When CdTe (cadmium(II) telluride) ([001] axis strained uniaxially by -1%) is calculated with GW (G0W0 from PBE), the calculated E_gap is 1.24 eV. Experimentally, unstrained CdTe (zincblende, F-43m) has a band gap of 1.56 eV (300 K).
We ran HSE06@PBE on WMoSe4 in P-6m2 (+0.75% biaxial strain in the (0001) plane) and found that its calculated E_gap is 1.19 eV. In the lab, Mo0.5W0.5Se2 (monolayer, P63/mmc) shows an optical gap of 1.65 eV (monolayer, 12 K, photoluminescence).